Computed values

r2SCAN+SOC gives V2Sn [I4/mmm] a volume of 15.7 Å^3/atom. PBEsol gives TiNb2N3 [P63/mmc] (remark: without LO-TO splitting) a highest Γ-point phonon frequency of 678 cm^-1. PBEsol predicts that InGeSbTe3 [P3m1] (with the lattice vectors of InGeGaTe3) has a density of states N(E) averaged over approximately EF ± 0.2 eV of 0.191 states/eV per atom, a Drude plasma energy ħω_p averaged over directions of 2.527 eV, a Drude plasma frequency for light polarized in the basal plane of 2.676 eV, an ωp ∥ c of 2.198 eV, a directionally averaged resistivity–mean free path product of 60.24 10⁻¹⁶ Ω m² and a basal-plane resistivity scaling figure of merit (ρ0λ) of 52.08 10⁻¹⁶ Ω m². PET-MAD-S 1.6 (machine-learned potential) gives V [P6/mmm] a volume of 13.5 Å^3/atom. In experiments on V (Im-3m), the volume is 13.73 Å³/atom (diffraction). EAM (force field) gives Ta3Pd [Pm-3n] a longitudinal wave velocity of the polycrystalline aggregate of 4.064 km/s, an aggregate shear-wave velocity VS of 1.813 km/s and a ΘD (elastic) of 230.9 K. r2SCANh gives wurtzite MgTe [P63mc] a calculated energy band gap of 3.67 eV. Experiment gives MgTe (P63mc) a band gap of 3.49 eV (β, wurtzite, direct). r2SCAN gives CdPdAu6 [I4/mmm] (P = 2 GPa) an a-axis length of 4.065 angstrom, a unit-cell parameter c of 16.62 angstrom, a mass per unit volume of 16.94 g cm⁻³, an average distance from each atom to its closest neighbor of 2.874 angstrom, a shortest Cd–neighbor distance in the first coordination shell of 2.874 angstrom and a d_max from Cd to its first coordination shell of 2.887 angstrom. r2SCAN predicts that Na2AcLuS4 [P2/m] (with the lattice vectors of Na2AcLuSe4) has a lowest q = 0 optical phonon frequency ν_opt (minus sign if imaginary) of 21.77 cm^-1. r2SCAN gives ScPd2In2 [P-3m1] an a-axis length of 4.579 angstrom, a unit-cell parameter c of 5.481 angstrom, a mass per unit volume of 8.134 g cm⁻³ and an average distance from each atom to its closest neighbor of 2.731 angstrom. r2SCAN predicts that Ca3Nb2O8 [C2/m] has a volume of 14.6 Å^3/atom. PBEsol predicts that Ag3AuSe2 [R32] has a lowest q = 0 optical phonon frequency ν_opt (minus sign if imaginary) of 19.29 cm^-1. rVV10 gives PtSe2 [R-3m] (at 2 GPa) a volume of 22.4 Å^3/atom. In experiments on PtSe2 (P-3m1) at ambient pressure, the volume is 20.18 Å³/atom (diffraction). r2SCAN gives CdGeO3 [R-3c] a conduction-band effective mass of 0.21 mₑ. r2SCAN predicts that wurtzite SiC ([11-20]–[1-100] shear strain: +6.75%) has a lowest q = 0 optical phonon frequency ν_opt (minus sign if imaginary) of 265.7 cm^-1, a direction-averaged optical dielectric constant of 6.637 and a n∞ (orientational average) of 2.576. Experiment gives unstrained SiC (2H, P63mc) a refractive index of 2.6686 (at 500 nm). Experiment gives unstrained SiC (P63mc) an electronic permittivity of 6.51 (in the basal plane, long-wavelength limit of Cauchy fit to measured indices). r2SCAN gives RbLuTe2 [R-3m] (with the lattice vectors of CsLuTe2) (remark: without LO-TO splitting) a highest Γ-point phonon frequency of 141 cm^-1. WC gives Nb3Ru [P4/mmm] a density of states N(E) averaged over approximately EF ± 0.2 eV of 0.551 states/eV per atom and a mean Fermi velocity ⟨vF⟩ of 5.478 10⁵ m/s. SevenNet-0 (machine-learned potential) predicts that Ru4NiPt3P4 [P-43m] has a lowest q = 0 optical phonon frequency ν_opt (minus sign if imaginary) of 64.43 cm^-1. HSE06 gives La4SnPb3O4 [I4mm] (remark: without LO-TO splitting) a highest Γ-point phonon frequency of 508 cm^-1. r2SCAN gives V4Nb3 [I4/mmm] (remark: without LO-TO splitting) a highest Γ-point phonon frequency of 249 cm^-1. DD-r2SCANH gives Ta2O5 [Cmmm] a calculated Eg^dir of 4.979 eV. Measurements on Ta2O5 (Amm2) find a band gap of 4.0 eV (powder, diffuse reflectance). r2SCAN predicts that ScNbMoGa [P4mm] (biaxial ε∥ = +0.5%, (110) plane) (remark: without LO-TO splitting) has a highest Γ-point phonon frequency of 267 cm^-1. rev-vdW-DF2 predicts that NiAu3 [P4/mmm] (biaxial ε∥ = -1.5%, (001) plane) has a density of states N(E) averaged over approximately EF ± 0.2 eV of 0.603 states/eV per atom and a mean Fermi velocity ⟨vF⟩ of 5.074 10⁵ m/s. EAM (force field) predicts that Pd5PtAg2 [P2/m] has a lowest q = 0 optical phonon frequency ν_opt (minus sign if imaginary) of 53.95 cm^-1. CHGNet 0.3.0 (machine-learned potential) gives delta′-NbN [P63/mmc] (-0.75% uniaxial strain parallel to [1-100]) a strain energy of 0.282 meV per atom and a uniaxial stress (tension positive) of -0.946 GPa.